Simulation summary

W$_{3}$S$_{5}$Se, neutral vacant W site ($\mathrm{Va_{W}}$) (next to 4 S and 2 Se) in a sheet, 27-atom host supercell by HSE06 hybrid DFT (remark: doubtful: the moment doesn't fit the electron count, so bands are partly filled on this k-mesh) -> calculated widest gap near the Fermi level 0.812 eV, calculated gap between filled and empty levels 0.000 eV, net spin moment of the cell 1 μB, largest spin moment on one atom 0.247 μB
CdHgZn$_{2}$S$_{4}$ (space group P3m1), neutral Cd antisite on the Zn site ($\mathrm{Cd_{Zn}}$) (site 1 of 2), +2.4% biaxial strain in the (0001) plane, 32-atom supercell by HSE06@PBE -> calculated widest gap near the Fermi level 1.758 eV, calculated gap between filled and empty levels 1.758 eV
InAl$_{2}$Sb$_{3}$ (space group P1) by r²SCAN+rVV10 -> calculated widest gap near the Fermi level 1.114 eV, calculated gap between filled and empty levels 1.114 eV
Ge$_{2}$SiN$_{4}$ (space group R3m) by HSE06+D3(BJ)-ATM -> calculated widest gap near the Fermi level 3.114 eV, calculated gap between filled and empty levels 3.114 eV
Ga2AlAs3 (space group Imm2), Si substituting for As (next to 2 Al and 2 Ga), 6.67% Si by DFT (PBE) -> calculated widest gap near the Fermi level 0.660 eV, calculated gap between filled and empty levels 0.000 eV
Mo2Se3Te (space group P3m1) by HSE06@PBE -> calculated widest gap near the Fermi level 1.041 eV, calculated gap between filled and empty levels 1.041 eV; vs experiment: Mo2Se3Te (alloy, P63/mmc): optical gap = 1.42 eV (1 layer, photoluminescence peak)
beta-Si3N4 (space group P63/m) by HSE03 -> calculated widest gap near the Fermi level 5.444 eV, calculated gap between filled and empty levels 5.444 eV; vs experiment: Si3N4 (amorphous): band gap = 5.0 eV (stoichiometric)
SnPbSeTe (space group R3m), Sb-on-Sn substitution ($\mathrm{Sb_{Sn}}$), sublattice concentration 1/7 by DFT-LDA -> calculated widest gap near the Fermi level 0.265 eV, calculated gap between filled and empty levels 0.000 eV